DFT results

Fe (iron), (110)-cut slab, thickness of about 8 Å, with substitution of the outermost Fe by Ni | DFT-PBE | WF 4.7 eV
2H-tantalum disulfide, freestanding sheet, 1 layer thick | AM05 | WF 5.9 eV; vs measured: TaS2 (P63/mmc): work function = 5.6 eV
MnFeNi₂ (110) surface in #47, 6.0 Å thin film | DFT (LDA) (remark: not the ground state) | WF 4.8 eV
NbMoS₄, freestanding sheet | DFT-PBEsol | WF 6.1 eV
NbW₂S₆ in #8, freestanding sheet, 2L | PBE+D3(BJ) | WF 5.8 eV
Ru (ruthenium), (0001)-cut slab, thickness of about 9 Å, with substitution of the outermost Ru by Rh | DFT-r2SCAN | WF 5.1 eV
Fe₂Co₂PtNi (010) surface in #38, 3.6 Å thin film | DFT-PBEsol | WF 4.9 eV
dhcp aluminum (0001) surface, 11.6 Å thin film | DFT-PBE | WF 3.9 eV; vs measured: Al (phase not stated): work function = 4.2 eV (value at 0 K)
RhIrO₄ (010) surface in #65, 9.7 Å thin film | DFT-PBE | WF 6.2 eV
tetragonal tungsten disilicide (101) surface in #139, 12.0 Å thin film | AM05 | WF 4.9 eV; vs measured: WSi2 (I4/mmm): work function = 4.7 eV (300 K)
Cr, (001) film, about 10 Å thick, with Fe for the outermost Cr | DFT-r2SCAN (remark: doubtful) | WF 4.1 eV
TlIn (110) surface in #74, 11.3 Å thin film | PW91 | WF 3.5 eV